Calculated properties

formula, symmetry, case, functional, remark, result, experiment
LuCdPO, R-3m, -, r²SCAN+D3(BJ)-ATM, -, V/N 17.5 A^3/atom, -
In8SnPb, C2/m, biaxially strained by -2.4% in the (010) plane, HSE06, -, V/N 27.1 A^3/atom, -
Cd5S3Te2, I-4m2, [001] axis strained uniaxially by -2.25%, Stillinger-Weber (force field), without LO-TO splitting, highest-frequency Γ mode without LO–TO splitting 378 cm-1, -
Ga2Al2N3P, P3m1, "under biaxial strain of +1.6% in the (0001) plane, other dimensions fixed", PBEsol, without LO-TO splitting, highest-frequency Γ mode without LO–TO splitting 700 cm-1, -
CsRbK2Zn2O4, Amm2, -, r2SCAN, -, average ε∞ 2.828; directionally averaged long-wavelength refractive index 1.682, -
PtB, I41/amd, -, PBEsol, -, V/N 10.7 A^3/atom, PtB (P63/mmc): volume = 9.91 Å³/atom (diffraction)
zeta-V4C3, -, -, HSE12s, doubtful: it includes the strain energy of another functional's geometry, total energy with respect to the Cmmm structure -7.22 meV per atom, -
Ni2PdS4, Cmmm, -, PBEsol, -, minimum optical phonon frequency ω_min at the Γ point (imaginary modes negative) 85.68 cm-1, -
Ti3MoSi2, Fmm2, -, r2SCAN, -, heat of formation -0.67 eV/atom, -
Ti3NbPd8, C2/m, -, PBEsol, -, average distance from the Ti site to its 12 nearest neighbors 2.769 angstrom, -
Y2VPO8, I-4m2, -, WC, -, hole conductivity effective mass (directional harmonic mean) 3.944 m0, -
RbKPdBr4, Pmmm, -, AM05, -, heat of formation -1.35 eV/atom, -
L12 AuAg3, Pm-3m, -, OFR2, -, V/N 16.8 A^3/atom, -
K4AuI2Cl, P2/m, -, r²SCAN+D3(BJ)-ATM+SOC, -, hole conductivity effective mass (directional harmonic mean) 1.278 m0, -
Sr2WO5, C2/c, biaxially strained by -2.4% in the (001) plane, DSH, -, calculated band gap 5.21 eV, "unstrained Sr2WO5 (Pna21): band gap = 4.0 eV (powder, UV-vis diffuse reflectance)"
MgCo3Mn6O16, P3m1, -, r2SCAN, not the ground state, bulk modulus K 173 GPa, -
Ti6O, P-31m, biaxially strained by +2% in the (11-20) plane, r2SCAN, -, cell length a 5.159 angstrom; unit cell dimension c 4.821 angstrom; density 4.619 g/cm^3; average nearest-neighbor distance 2.099 angstrom; minimum first-shell distance around Ti 2.080 angstrom; distance from Ti to its farthest first-shell neighbor 2.113 angstrom, "unstrained Ti6O (P-31m): a = 5.13, c = 4.74 Å (diffraction)"
TaWAu8, Cmmm, -, HSE06, -, V/N 17.2 A^3/atom, -
Sc4HfTiIr6, C2/m, -, r²SCAN+SOC, -, density of states within about 0.4 eV of the Fermi energy 0.446 states/eV per atom, -
monoclinic InVO4, C2/m, -, r²SCAN+D3(BJ), -, low-frequency dielectric constant 9.5, -
ScAs3S6, R3m, lattice parameters set to ScAs3Se6 values, r²SCAN+D3(BJ), -, minimum optical phonon frequency ω_min at the Γ point (imaginary modes negative) -130.3 cm-1, -
GeSiO4, Cmmm, under 9 GPa pressure, PET-OMat-S (machine-learned potential), -, V/N 8.6 A^3/atom, -
Al3AsSb2, P3m1, under 1 GPa pressure, PET-OMAD-S (machine-learned potential), -, "directionally averaged lattice thermal conductivity κL at room temperature 26.90 W/m-K; phonon thermal conductivity κph in the plane normal to c at room temperature 28.64 W/m-K; c-axis lattice thermal conductivity at room temperature 23.42 W/m-K; isotopically pure lattice thermal conductivity κ_pure at room temperature, averaged over x, y and z 27.27 W/m-K", -
Sr2MnO3, Immm, -, PBEsol+U+SOC, -, magnetization M 0.61 μB per atom, -